When LaFe2Si in P63/mmc is calculated with optPBE-vdW, the average volume per atom is 18.7 Å³/atom.
We ran DFT (PBEsol) on La2Ni2SnSiAs2 in P4mm (-0.5% biaxial strain parallel to (001)) and found that its average volume per atom is 20.7 Å³/atom.
We ran HSE06 hybrid DFT on Li2AgAsI6 in R-3 and found that its average volume per atom is 32.1 Å³/atom.
When BiSe2 in C2/m (-1.2% uniaxial strain along [010]) is calculated with HSE06+D3, the average volume per atom is 27.7 Å³/atom.
We ran PET-OMat-S (machine-learned potential) on Lu4FeCd3 in P4/mmm (remark: doubtful: it relaxed to a cell whose proportions differ from the given one's by over 8%) and found that its average volume per atom is 23.0 Å³/atom.
We ran DFT (PBEsol) on InGaZnO4 in R3m (+1% biaxial strain parallel to (10-10)) and found that its average volume per atom is 11.8 Å³/atom.
We ran DFT (PBEsol) on L10 VRh (uniaxially strained by -1% along [100]) and found that its average volume per atom is 13.1 Å³/atom. Experiment gives unstrained VRh (P4/mmm) a volume of 13.58 Å³/atom (diffraction).
When PbSrNBr in R3m is calculated with rev-vdW-DF2, the average volume per atom is 24.2 Å³/atom.